Within r2SCAN+rVV10, AgHg2InTe4 [I-42m] is found to have a formation energy from the elements of -0.2 eV atom⁻¹. Within r²SCAN, CuSiO [C2, #5] is found to have a formation energy from the elements of -1.5 eV atom⁻¹. TiHg4 [I4/m] was studied in a learned potential, on a structure that the potential relaxed and DFT didn't, where its mean atomic volume of the structure optimised with a machine-learned potential and not with DFT equals 20.20 A^3/atom, its E_f (MLIP energy and geometry, not DFT-relaxed) equals 0.040 eV atom⁻¹ and its ΔE_MLIP vs. competing phases (MLIP-relaxed, not DFT-relaxed) equals 117 meV per atom. Within r²SCAN, TiMoSi2 [Cm] is found to have a net spin moment of 0.0 μB per atom. Within r²SCAN, InZr2SiN5 [C2/c, #15] is found to have a mean atomic volume of 12 A^3/atom. Within r2SCAN+U+rVV10, Sn3O4 [P21/c, #14] is found to have a mean atomic volume of 16 A^3/atom. Within r²SCAN, the YPtSn(112) surface [Pnma, #62] is found to have a workfunction of 4.0 eV. Within r²SCAN, CaVC [Pnma, #62] is found to have a largest site-resolved magnetic moment of 1.19 Bohr magnetons, a saturation magnetisation μ_0M_s of 0.00 T, a magnitude of the spin polarisation of the Fermi-level density of states of 0.00 % and a FM stabilisation energy against the most favourable competing order of -45 meV per magnetic atom. CuGaAl2O5 [C2/m, #12] was studied in r²SCAN, where its formation energy from the elements equals -2.5 eV atom⁻¹. Ba2ZnAs2 [Ibam] was studied in r²SCAN, where its mean atomic volume equals 31 A^3/atom. Experiment gives it a volume of 30.14 Å³/atom (200 K, diffraction). β-HfB2O5 was studied in PBE0, where its calculated band-gap energy equals 7.1 eV. LiBaCuGeSe4 [I-4, #82] was studied in r2SCAN+rVV10, where its bulk modulus B equals 44 GPa. MoIr [I41/amd, #141] (non-spin-polarized) was studied in r²SCAN, where its formation energy from the elements equals -0.2 eV atom⁻¹. Within r²SCAN, HfNi2N [I4/mmm, #139] is found to have a net spin moment of 0.0 μB per atom. Cr5B2 [Cmmm, #65] was studied in r²SCAN, where its mean atomic volume equals 10 A^3/atom. BaAuP [P63/mmc, #194] was studied in r2SCAN+rVV10, where its mean atomic volume equals 25 A^3/atom. Within r²SCAN, Sc5MgSi [C2/m] (remark: the magnetic order is undecided) is found to have a net spin moment of 0.0 μB per atom. Within r²SCAN, CsCN [R3m, #160] is found to have a mean atomic volume of 25 A^3/atom. Within r2SCAN+rVV10, Mg2HgO3 [C2/m] is found to have a mean atomic volume of 12 A^3/atom. Within r2SCAN+rVV10, Cu2Mo2S5 [P21/c, #14] is found to have a crystal density of 5.14 g/cm^3, an E_compound − E_competing phases of 40 meV per atom and a cohesive energy of the solid of 4.66 eV atom⁻¹. Within r²SCAN, ZrCoPd2 [Cm, #8] is found to have a crystal density of 9.91 g/cm^3, an E_compound − E_competing phases of 81 meV per atom, a cohesive energy of the solid of 5.21 eV atom⁻¹ and a DOS at the Fermi level of 0.34 per eV per atom. Sn2WO4 [P42/mcm, #132] was studied in r2SCAN+rVV10, where its net spin moment equals 0.0 μB per atom. SrIrIn [P4/nmm, #129] was studied in r²SCAN, where its bulk modulus B equals 47 GPa. Within r²SCAN, NbMn3Os2 [C2/m, #12] is found to have a crystal density of 12.08 g/cm^3, an E_compound − E_competing phases of 149 meV per atom, a cohesive energy of the solid of 5.41 eV atom⁻¹ and a DOS at the Fermi level of 0.67 per eV per atom. Within r²SCAN, V4ZnSi3 [I4/mmm, #139] is found to have a formation energy from the elements of -0.3 eV atom⁻¹. BeP2O6 [I-42d, #122] was studied in r²SCAN, where its net spin moment equals 0.0 μB per atom. Li3FeN2 [Ibam] was studied in r²SCAN, where its formation energy from the elements equals -0.6 eV atom⁻¹. Within r2SCAN+U, KBaLaTi2ReO9 [Cm, #8] is found to have a mean atomic volume of 13 A^3/atom. Within AFQMC on cohesion (against r2SCAN), anti-Ruddlesden-Popper Ba4Sb2O [I4/mmm, #139] is found to have an auxiliary-field quantum Monte Carlo correction to the cohesive energy of -0.08 eV atom⁻¹. Within r²SCAN, V3Mn2Fe [Cmmm, #65] is found to have a G of 90 GPa and a Young's modulus (Y) of 208 GPa. Within vdW-DF3-opt2, Ge2As2Te5 [P-3m1, #164] is found to have a formation energy from the elements of 0.0 eV atom⁻¹. Within r²SCAN, MgGaAl2ZrN5 [R3m, #160] is found to have a mean atomic volume of 11 A^3/atom.